Calculated properties

monoclinic Ca3YTi4O12 (Pm) / r2SCAN+U / square root of the a-axis mean-square displacement of Ca at 298 K: 0.081 angstrom / rms displacement u_rms of Ca along [010] at T = 298 K: 0.083 angstrom / root-mean-square displacement of calcium along the c axis at 298 K: 0.080 angstrom / square root of the a-axis mean-square displacement of Y at 298 K: 0.072 angstrom / rms displacement u_rms of Y along [010] at T = 298 K: 0.070 angstrom / root-mean-square displacement of yttrium along the c axis at 298 K: 0.067 angstrom
tetragonal CaIrGa5 (P4/mmm) / r2SCAN / main component V_zz of the EFG tensor at Ir: 2.90 ×10²¹ V/m² / iridium electric field gradient (EFG) asymmetry parameter: 0.00
tetragonal FeCu2 (I4/mmm) / r2SCAN + SOC / local orbital moment on Fe for spin quantisation along the a axis: 0.051 Bohr magnetons
V3W3Al2 (R32) / r2SCAN / E above hull: 46 meV per atom
cubic SiGe(110)/tetragonal Pb2ZrTiO6(110) [perovskite (100)] heterostructure / r2SCAN+rVV10 with HSE06 band edges (remark: this method missed its lab check) / conduction band step from Pb2ZrTiO6 to SiGe: 0.54 eV
GaN/In0.125Al0.1875Ga0.6875N heterojunction (substrate: GaN(10−10)) / HSE06 + SOC (remark: this method failed a lab check: barrier for holes) / valence band step from In0.125Al0.1875Ga0.6875N to GaN: 0.027 eV
cubic MgCu2 (Fd-3m) / PBE+D3 / longitudinal sound velocity: 5.25 km/s / shear sound velocity: 2.73 km/s / Debye characteristic temperature: 379 K [observed: Debye temperature 336 K (C15, from elastic constants)]
orthorhombic Ga5As3S3 (Pmm2) / r2SCAN + SOC / undoped electrical conductivity over relaxation time along the a axis at 600 K: 2.7e-05 ×10¹⁸ per Ω m s / undoped conductivity σ along lattice vector b divided by scattering time τ at 600 K: 7.3e-06 ×10¹⁸ per Ω m s / ratio of c-axis electrical conductivity to relaxation time at 600 K without doping: 1.1e-05 ×10¹⁸ per Ω m s
tetragonal Y5Pd2Pt (I4/mcm) / r2SCAN / main component V_zz of the EFG tensor at Pt: -3.48 ×10²¹ V/m² / platinum electric field gradient (EFG) asymmetry parameter: 0.00
NaCl-type ThP(100)/rhombohedral GeTe(11-20) stack / r2SCAN+rVV10 with HSE06 band edges (remark: this method failed a lab check: a barrier's change between two metals on one substrate) / hole barrier height: 0.31 eV
HgVBr2 (P2/c) / r2SCAN+U+rVV10 / main component V_zz of the EFG tensor at Hg: 3.92 ×10²¹ V/m² / mercury electric field gradient (EFG) asymmetry parameter: 0.09 / absolute value of eQV_zz/h at the mercury nucleus: 36.7 MHz / highest zero-field quadrupole resonance frequency of the Hg nuclei: 18.4 MHz
hexagonal molybdenum(IV) telluride (P-6m2) / HSE06 + SOC / undoped electrical conductivity over relaxation time along the a axis at 900 K: 0.013 ×10¹⁸ per Ω m s
monoclinic rubidium iron diphosphate (P2_1/c) / r2SCAN + SOC / MAE density: 0.028 MJ/m³ / MCA energy: 0.027 meV per magnetic atom
amorphous O66.67Hf16.67Si16.67, Ni substituting for Hf, avg. over sites / HSE06 (remark: this method missed its lab check; a learned potential made the glass) / vertical CTL (-1 → -2) vs. VBM: 3.54 eV / E_C − E_t, vertical transition -1 → -2: 2.40 eV
rhombohedral Y3HfCo8 (R3m) / r2SCAN + SOC / Hf orbital moment for magnetization along the c axis: -0.035 Bohr magnetons / local orbital moment on Hf for spin quantisation along the a axis: -0.037 Bohr magnetons
tetragonal FeNiRh2 (I-4m2) / r2SCAN + SOC / MAE density: -1.06 MJ/m³ / MCA energy: -0.17 meV per magnetic atom
MnCr2HfS6 (R3) / r2SCAN + SOC / Mn orbital moment for magnetization along the c axis: 0.005 Bohr magnetons / Hf orbital moment for magnetization along the c axis: -0.008 Bohr magnetons / local orbital moment on Mn for spin quantisation along the a axis: 0.004 Bohr magnetons
HgI2 on In2Se3-tet / r2SCAN+rVV10 / interfacial dipole: 0.004 eV
monoclinic Sr2BN2I (P2_1/m), calculated at 600 K / r2SCAN / median mean free path of heat-carrying phonons: 5.5 nm / median relaxation time of heat-carrying phonons: 3.8 ps
monoclinic KFe(SeO4)2 (C2/m) / r2SCAN + SOC / orbital contribution to the Fe magnetic moment with spins oriented along [0.97 −0.23 1]: 0.015 Bohr magnetons / orbital contribution to the Fe magnetic moment with spins oriented along [−0.83 0.92 1]: 0.014 Bohr magnetons
tetragonal Ba3Bi2O6 (I4/mmm) / r2SCAN + SOC (remark: The undoped crystal's own electrons and holes change the coefficient by 10 μV/K or more up to 10¹⁸ per cm³ at 600 K and up to 10¹⁹ at 900 K, and the second set's often at heavier doping and lower temperature too. Those values hang on the gap, and on giving electrons and holes the same relaxation time. r2SCAN usually makes a gap too narrow. HSE06 gives these bands a gap of 1.00 eV) / undoped a-axis Seebeck coefficient at room temperature: 427 uV/K / Seebeck tensor component S_cc at room temperature without doping: -1218 uV/K
orthorhombic TiSn7O16 (Immm), Al substituting for Ti, at the chemical potential limit most favorable to the defect / r2SCAN with HSE06 band edges (remark: further charges may be stable) / formation energy for E_F in the middle of the band gap: 1.09 eV
Zr4AuZn5 (C2/m), 197Au Mössbauer spectrum / r2SCAN / quadrupole splitting ΔE_Q of Au: 1.42 mm/s / main component V_zz of the EFG tensor at Au: 11.8 ×10²¹ V/m² / gold electric field gradient (EFG) asymmetry parameter: 0.90
triclinic TiTaV2O6 (P1) / r2SCAN+U / one-dimensional rms displacement of Ti atoms at 0 K: 0.039 angstrom / one-dimensional rms displacement of Ta atoms at 0 K: 0.027 angstrom / one-dimensional rms displacement of V atoms at 0 K: 0.039 angstrom / one-dimensional rms displacement of O atoms at 0 K: 0.053 angstrom
rhombohedral BiSbTeSe2 (R3m) / PBE0 / lattice parameter along the a axis: 4.173 angstrom / c lattice constant: 31.225 angstrom [observed: a = 4.16, c = 29.41 Å (powder XRD of crushed crystals)]
rhombohedral V3MoO6 (R3) / r2SCAN+U / root-mean-square displacement of vanadium along the c axis at 298 K: 0.064 angstrom / rms vibrational amplitude of vanadium in a direction perpendicular to c at 298 K: 0.062 angstrom / root-mean-square displacement of molybdenum along the c axis at 298 K: 0.062 angstrom / rms vibrational amplitude of molybdenum in a direction perpendicular to c at 298 K: 0.059 angstrom / root-mean-square displacement of oxygen along the c axis at 298 K: 0.080 angstrom / rms vibrational amplitude of oxygen in a direction perpendicular to c at 298 K: 0.071 angstrom
cubic Mg2Hg2OF6 (Fd-3m) / r2SCAN / absolute value of eQV_zz/h at the mercury nucleus: 273 MHz / highest zero-field quadrupole resonance frequency of the Hg nuclei: 136 MHz / fluorine electric field gradient (EFG) asymmetry parameter: 0.25
rhombohedral MgZn2Cr3O8 (R-3m) / HSE06 / size of the largest magnetic moment inside any chromium atomic sphere: 2.56 Bohr magnetons
tetragonal CrFe2Co (P4/mmm) / r2SCAN + SOC / Cr orbital moment for magnetization along the c axis: -0.004 Bohr magnetons / Fe orbital moment for magnetization along the c axis: 0.054 Bohr magnetons / local orbital moment on Fe for spin quantisation along the a axis: 0.050 Bohr magnetons
monoclinic BaAgAuSiTe4 (C2) / r2SCAN+rVV10 / main component V_zz of the EFG tensor at Au: -33.2 ×10²¹ V/m² / gold electric field gradient (EFG) asymmetry parameter: 0.14 / absolute value of eQV_zz/h at the gold nucleus: 439 MHz / highest zero-field quadrupole resonance frequency of the Au nuclei: 220 MHz / silicon electric field gradient (EFG) asymmetry parameter: 0.47
orthorhombic YTi (Pbcm) / r2SCAN (remark: The state that began with all its spins parallel has lost its moments, and lies 41 meV per spin above this order in r2SCAN, which is far less than parallel spins do in the model. So its spins don't follow the model, and none of these values can be relied on) / AFM ordering temperature (T_N): 368 K / mean-field critical temperature: 549 K
tetragonal LaBiV2O8 (I-4m2) / r2SCAN / one-dimensional rms displacement of La atoms at 0 K: 0.033 angstrom / one-dimensional rms displacement of Bi atoms at 0 K: 0.037 angstrom / one-dimensional rms displacement of V atoms at 0 K: 0.039 angstrom / one-dimensional rms displacement of O atoms at 0 K: 0.065 angstrom